{"compound": "monoclinic AgCNS", "method": "DFT-HSE06", "theoretical E_gap [eV]": 3.86, "measured": "AgCNS (C2/c): band gap 3.4 eV (powder, nanostructure, diffuse reflectance)"}
{"compound": "RbKS", "space_group": "#62", "system": "(001) surface, 9.4 Å film", "method": "r²SCAN+D4+SOC", "theoretical E_gap [eV]": 2.18}
{"compound": "LiCl", "system": "(110) film, about 12 Å thick, with Na for the outermost Li", "method": "DFT-HSE06", "theoretical E_g^dir [eV]": 4.462}
{"compound": "YRhBC", "space_group": "P4/nmm", "system": "Si substituting for C, 1 in 8", "method": "SevenNet-0 (machine-learned potential)", "substitution energy [eV]": 0.31}
{"compound": "Ru2Al3", "space_group": "I4/mmm", "system": "Cr substituting for Al (next to 6 Al and 8 Ru), 1 in 15", "method": "rev-vdW-DF2", "DOS near E_F (about ±0.4 eV) [states/eV per atom]": 0.431, "spin polarisation of the electronic states near the Fermi level [%]": 21.99, "total spin magnetic moment of the cell [μ_B]": 1.805, "maximum spin magnetic moment on a single atom [μ_B]": 1.811}
{"compound": "Sc₂As", "space_group": "#189", "system": "(101̄0) surface, 6.3 Å film", "method": "HSEsol", "theoretical E_gap [eV]": 0.00}
{"compound": "ordered W₀.₄Mo₀.₆S₁.₈Se₀.₂", "system": "S-site N (site 8 of 9) in a sheet, 5.56% N", "method": "r²SCAN+D3(BJ)-ATM", "theoretical widest gap in the density of states around E_F [eV]": 0.902, "theoretical HOMO-LUMO gap [eV]": 0.000}
{"compound": "SnGe₃Si₃C", "space_group": "#6", "method": "DFT-r2SCAN", "volume per atom [Å^3/atom]": 20.1}
{"compound": "TiMo₂NbTe₇Se", "space_group": "#6", "method": "r²SCAN+rVV10", "volume per atom [Å^3/atom]": 25.8}
{"compound": "EuRh₃B", "space_group": "#166", "system": "Eu-site Sc, 1 in 7", "method": "DFT-r2SCAN", "remark": "doubtful: the cells may be in different spin or electronic states, so their differences needn't come from the stated change", "DOS near E_F (about ±0.4 eV) [states/eV per atom]": 0.981, "spin polarisation of the electronic states near the Fermi level [%]": 49.18, "total spin magnetic moment of the cell [μ_B]": 32.84, "maximum spin magnetic moment on a single atom [μ_B]": 6.510}
{"compound": "InPO₄", "space_group": "#141", "system": "In-site Ti, 1 in 8", "method": "DFT-PBEsol", "total spin magnetic moment of the cell [μ_B]": 0.982, "maximum spin magnetic moment on a single atom [μ_B]": 0.800}
{"compound": "Cu₂Al₃", "space_group": "#164", "method": "CHGNet 0.3.0 (machine-learned potential)", "volume per atom [Å^3/atom]": 15.1}
{"compound": "CoCu₆Al", "space_group": "#166", "method": "DFT-HSE06", "DOS near E_F (about ±0.2 eV) [states/eV per atom]": 0.242, "spin polarisation of the electronic states near the Fermi level [%]": -1.12, "maximum spin magnetic moment on a single atom [μ_B]": 1.978}
{"compound": "ZnWO4", "space_group": "P2/c", "system": "P substituting for Zn, 1 in 8", "method": "DFT-PBEsol", "substitution energy [eV]": 2.42}
{"compound": "Y₄Pd₃Ge", "space_group": "#25", "system": "neutral Y-site vacancy (next to 4 Ge and 3 Pd), 32-atom cell, from the pure elements", "method": "DFT-PBEsol", "formation enthalpy [eV]": 3.31}
{"compound": "Sc₄CoPd₂Zn", "space_group": "#166", "system": "(101̄0) surface, 6.6 Å film", "method": "AM05", "remark": "doubtful: it includes the strain energy of another functional's geometry", "surface energy σ [J m-2]": 1.72}
{"compound": "La₃TlC", "space_group": "#221", "method": "DFT-r2SCAN", "a [Å]": 5.245}
{"compound": "Na₄NpO₅", "space_group": "#87", "method": "DFT-PBEsol", "theoretical E_gap [eV]": 0.72}
{"compound": "Ti₃CuAl₂", "space_group": "#10", "method": "MACE-MPA-0 (machine-learned potential)", "bulk modulus K [GPa]": 117}
{"compound": "Cs2NaAsBr6", "space_group": "Fm-3m", "system": "neutral Br vacancy, 30-atom cell, from the pure elements", "method": "SOGGA11", "remark": "doubtful: it includes the strain energy of another functional's geometry", "formation enthalpy [eV]": 1.61}
{"compound": "Sr₃ZnTa₂O₉", "space_group": "#164", "method": "DFT-HSE06", "a [Å]": 5.675, "cell parameter along the c axis [Å]": 6.989, "crystal density [g cm⁻³]": 7.105, "avg. NN distance r_NN [Å]": 2.132, "avg. distance from Ta to its 6 NNs [Å]": 1.979}
{"compound": "TiGeN₂O", "space_group": "#9", "system": "Ge-site Ga, 1 in 6", "method": "DFT-HSE06", "theoretical widest gap in the density of states around E_F [eV]": 2.421, "theoretical HOMO-LUMO gap [eV]": 1.486, "total spin magnetic moment of the cell [μ_B]": 1, "maximum spin magnetic moment on a single atom [μ_B]": 0.674}
{"compound": "LaScIn", "space_group": "#129", "method": "DFT-HSE06", "DOS near E_F (about ±0.4 eV) [states/eV per atom]": 0.986}
{"compound": "HfTi₂AlN", "space_group": "#63", "system": "(110) surface, 8.9 Å film", "method": "r²SCAN+SOC", "remark": "doubtful: it includes the strain energy of another functional's geometry", "surface energy σ [J m-2]": 2.44}